First-principles data

formula & space group & case & functional & remark & result & observed \\
\hline
CsFe(CN)$_{3}$ & Fm$\bar{3}$m & - & r2SCAN+rVV10 & - & V/N 17.0 Å³/atom & - \\
Mg$_{15}$Os$_{6}$Sb$_{2}$H$_{36}$ & Pm & - & hybrid DFT (HSE06) & - & calculated bandgap 2.30 eV & - \\
NbRhSn half-Heusler & - & - & DFT (r2SCAN) & - & V/N 19.5 Å³/atom & volume = 19.21 Å³/atom (diffraction) \\
AgCoS$_{2}$ & R3m & - & r2SCAN+rVV10 & - & V/N 16.1 Å³/atom & - \\
TaSeS & P3m1 & - & r2SCAN+D4 & the magnetic order is undecided & maximum atomic magnetic moment μ$_{max}$ 0.34 μ_B; magnetization 0.14 T; magnitude of the spin polarization at the Fermi level 50 %; lowest energy among non-FM spin configurations, referenced to FM 0.0 meV per magnetic atom & - \\
Ga-doped Ge (10^19.45 cm⁻³) grown at 425 °C & - & - & our DFT code (r2SCAN) & - & common logarithm of the number of holes per cubic centimeter 19.45; acceptor binding energy 0.00847 eV; supersaturation in energy terms -0.531 eV & - \\
NaCl-type thorium monosulphide & - & (100) slab & DFT (PBE) & - & E$_{vac}$ − E$_{F}$ 2.24 eV & ThS (Fm-3m): work function = 3.4 eV (Richardson constant 100 A/cm2K2) \\
lanthanum oxide bromide (LaOBr) & P4/nmm & - & r2SCAN+D4 & - & V/N 21.4 Å³/atom & volume = 21.31 Å³/atom (diffraction) \\
PrFeB$_{4}$ & Pbam & - & DFT (r2SCAN) & 4f moments left out & magnetic moment per atom 0.33 Bohr magnetons per atom & - \\
Tl(BF$_{4}$)F$_{2}$ & P2$_{1}$ & (001) slab & band alignment in G0W0 (on r2SCAN's bands) & - & quasiparticle ionisation energy (IE) from G_0W_0 12.81 eV; E$_{vac}$ − E$_{CBM}$ (G0W0, most stable face) 7.83 eV & - \\
BaSrH4 & Pmc21 & element: H, temperature: 600, vacancies: 2 & PET-MAD corrected by rev-vdW-DF2, by classical dynamics & - & log10 of the H tracer diffusion coefficient (or its upper bound) at 600 K with 2% H vacancies, from MD with a DFT-corrected potential -5.99 cm²/s; logarithm of the hydrogen ion conductivity (or its upper limit) at 600 K with 2% vacancies on the hydrogen sublattice -0.77 log₁₀ of S/cm & - \\
thallium(III) oxychloride (TlOCl) & Pmmn & - & hybrid DFT (HSE06) & - & calculated bandgap 1.86 eV & - \\
Ni$_{5}$S$_{8}$ & F$\bar{4}$3m & - & DFT (PBE) & - & heat of formation -0.31 eV atom⁻¹ & - \\
Cu: the Cu(100) surface with 1 Cu, 1 O and 1 H added, structure 47287d & - & - & our DFT code (PBEsol) & - & energy relative to the initial configuration -0.15 eV & - \\
BaCu2Te2 & Pnma & - & DFT (r2SCAN) & - & magnetic moment per atom 0.00 Bohr magnetons per atom & - \\
GaSb with 20% GaAs, doped with 10^19.18 cm⁻³ Zn, grown at 550 °C with anion share 0.5 and 10^−1 bar of hydrogen, annealed at 450 °C & - & - & VASP (PBEsol) & - & common logarithm of the number of holes per cubic centimeter 19.20; compensating charge density (log10 of the value in cm⁻³) 12.6; supersaturation in energy terms -0.615 eV & - \\
SrMgPd$_{2}$Ag & Pmmn & spin polarization neglected & DFT (r2SCAN) & - & V/N 20.8 Å³/atom & - \\
cristobalite-type phosphoryl nitride & I2$_{1}$2$_{1}$2$_{1}$ & (100) slab & DFT (r2SCAN) & - & ionization potential (IP) 8.71 eV & - \\
HoNi4Sb2 & P42/mnm & - & DFT (r2SCAN) & - & volumetric mass density 9.58 g/cm³; decomposition energy ΔE$_{d}$ (compound minus competing phases) 96 meV atom⁻¹; density of states at the Fermi level 0.61 per eV per atom & - \\
RbTl2F3 & C2/c & - & r2SCAN+rVV10 & - & volumetric mass density 6.19 g/cm³; cohesive energy (E$_{coh}$) 3.52 eV atom⁻¹ & - \\
Li$_{5}$SiN$_{3}$ & C222$_{1}$ & - & DFT (r2SCAN) & - & volumetric mass density 2.26 g/cm³; decomposition energy ΔE$_{d}$ (compound minus competing phases) 36 meV atom⁻¹; cohesive energy (E$_{coh}$) 3.85 eV atom⁻¹ & Li5SiN3 (cubic, Ia-3): density = 2.23 g/cm³ \\
Cs2BaNb2O7 & C2/m & - & DFT (r2SCAN) & - & magnetic moment per atom 0.00 Bohr magnetons per atom & - \\
Na$_{3}$B$_{7}$O$_{12}$ & I$\bar{4}$3d & - & r2SCAN+U ΔSCF, scaled to measurement & - & lowest Eu²⁺ 4f–5d absorption energy 2.82 eV; 5d → 4f emission energy E$_{em}$ of Eu²⁺ 2.57 eV & - \\
LaPt$_{2}$Si$_{2}$ & P4/nmm & (113) slab & DFT (r2SCAN) & - & surface energy σ 1.37 J/m² & - \\
La$_{2}$C$_{2}$Cl & Imma & - & DFT (r2SCAN) & - & heat of formation -1.04 eV atom⁻¹ & - \\
Ba$_{3}$Ir$_{2}$Ga$_{2}$ & C2/m & - & DFT (r2SCAN) & - & heat of formation -0.44 eV atom⁻¹ & - \\
Ac2BiI2 & R-3m & - & optB86b-vdW & - & magnetic moment per atom 0.00 Bohr magnetons per atom & - \\
Cd-doped InP (5×10¹⁶ cm⁻³) under +0.52% strain & - & - & VASP (r2SCAN) & - & impurity ionization energy 43.0 meV; root mean square (RMS) radius 2.39 nm; carrier freeze-out point 140 K & - \\
BaCdO$_{2}$ & Pnma & (001) slab & r2SCAN+rVV10 & - & surface energy σ 1.11 J/m² & - \\
four-coordinate vacancy with Zr and Sc neighbors in Y$_{2}$O$_{3}$ (Δμ(O) = −4 eV) & - & - & our DFT code (r2SCAN, Freysoldt) & - & energy depth of the first captured electron 2.42 eV; first-electron relaxation energy 1.02 eV; effective correlation energy U 0.814 eV; E$_{b}$ -0.175 eV & - \\
crystal of CuGaSe$_{2}$ grown at anion share 1, copper share 1 and a temperature of 950 °C, with lithium doping of 10^19 per cm³ & - & - & HSE (33% exact exchange) defect energies with mass action & a lower limit & log10 of the solubility limit in cm⁻³ 21.50 & - \\
Pt$_{6}$P & P4/mmm & - & DFT (r2SCAN) & - & volumetric mass density 18.61 g/cm³; decomposition energy ΔE$_{d}$ (compound minus competing phases) 22 meV atom⁻¹; cohesive energy (E$_{coh}$) 5.55 eV atom⁻¹; density of states at the Fermi level 0.65 per eV per atom & - \\